As measured, CuInS2 (chalcopyrite, I-42d) has a band gap of 1.5 eV. When CuAu-ordered CuInS2 (P-4m2) is calculated with HISS, the calculated widest gap near the Fermi level is 1.814 eV and the calculated gap between filled and empty levels is 1.814 eV.
When a neutral La$_\text{Ca}$ center in rhombohedral CaLaPTe (R3m, rhombohedral) (28-atom supercell) is calculated with GGA-PBEsol, the calculated widest gap near the Fermi level is 0.550 eV and the calculated gap between filled and empty levels is 0.000 eV.
When In substituting for Tl in Tl2PdHgCl6 (C2/m) (1 in 6) is calculated with HSE, the calculated widest gap near the Fermi level is 2.417 eV and the calculated gap between filled and empty levels is 2.417 eV.
When a Te$_\text{S}$ center (site 4 of 6) in trigonal Sn$_{2}$S$_{3}$Se (P3m1, trigonal) (1/18 substitution) is calculated with LDA, the calculated widest gap near the Fermi level is 0.589 eV and the calculated gap between filled and empty levels is 0.589 eV.
In the lab, undoped BaSi2 (orthorhombic BaSi2 type, Pnma) shows a band gap of 1.3 eV (300 K, indirect). We ran HSE on a Br$_\text{Si}$ center (site 1 of 3) in orthorhombic BaSi$_{2}$ (Pnma, orthorhombic) (1/16 substitution) (remark: doubtful: a missing or small moment may come from starting with too little spin, or none) and found that its calculated widest gap near the Fermi level is 0.509 eV, its calculated gap between filled and empty levels is 0.000 eV, its net spin moment of the cell is 0.000 μB and its largest spin moment on one atom is 0.000 μB.
We ran GGA-PBEsol on rhombohedral Y$_{2}$MnSnO$_{6}$ (R3, rhombohedral) (remark: doubtful) and found that its calculated widest gap near the Fermi level is 0.845 eV.
When an As$_\text{C}$ center in hexagonal YAlCO (P6$_{3}$mc, hexagonal) (1/8 substitution) is calculated with rev-vdW-DF2, the calculated widest gap near the Fermi level is 0.995 eV and the calculated gap between filled and empty levels is 0.000 eV.
When cubic Al$_{4}$Sb$_{3}$P (P-43m, cubic) is calculated with HSE, the calculated widest gap near the Fermi level is 1.462 eV and the calculated gap between filled and empty levels is 1.462 eV.
We ran HSE on a neutral Ga vacancy (site 4 of 4) in AuGa5Te8 (C2) (56-atom cell) and found that its calculated widest gap near the Fermi level is 0.439 eV and its calculated gap between filled and empty levels is 0.000 eV.
Experimentally, undoped ZnTiO3 (R-3) has a band gap of 3.1 eV. When a Na$_\text{Zn}$ center in LN-type ZnTiO$_{3}$ (1/8 substitution) is calculated with r2SCAN+D3(BJ)-ATM, the calculated widest gap near the Fermi level is 3.307 eV and the calculated gap between filled and empty levels is 0.000 eV.
We ran HSE on Si substituting for Ga (site 1 of 2) in Ga4Al3P7 (Imm2) (1 in 8) and found that its calculated widest gap near the Fermi level is 1.880 eV and its calculated gap between filled and empty levels is 0.000 eV.
We ran HSE on a neutral V$_\text{Se}$ center (next to 2 Al and 1 Ga) in monoclinic GaAlSSe$_{2}$ (Cc, monoclinic) (30-atom supercell) and found that its calculated widest gap near the Fermi level is 2.875 eV and its calculated gap between filled and empty levels is 2.875 eV.
Measurements on undoped BaMoO4 (scheelite, I41/a) find an optical gap of 4.5 eV (powder, ball-milled 5 h at 500 rpm, crystallite size 24 nm, UV-Vis absorption). We ran mBJ on a Ge$_\text{O}$ center in tetragonal BaMoO$_{4}$ (1/16 substitution) and found that its calculated widest gap near the Fermi level is 1.946 eV and its calculated gap between filled and empty levels is 1.328 eV.
When trigonal GaBNP (P3m1, trigonal) is calculated with HSE, the calculated widest gap near the Fermi level is 1.403 eV and the calculated gap between filled and empty levels is 1.403 eV.
When a neutral Y$_\text{i}$ center in monoclinic YScN$_{2}$ (C2/m, monoclinic) (32-atom supercell) is calculated with r2SCAN+D3(BJ)-ATM, the calculated widest gap near the Fermi level is 0.900 eV and the calculated gap between filled and empty levels is 0.000 eV.
When undoped AgBiOSe (P4/nmm) is measured, the band gap is 0.95 eV (powder, diffuse reflectance). When a neutral Ag$_\text{i}$ center in tetragonal AgBiOSe (P4/nmm, tetragonal) (32-atom supercell) is calculated with HSE, the calculated widest gap near the Fermi level is 1.316 eV and the calculated gap between filled and empty levels is 0.000 eV.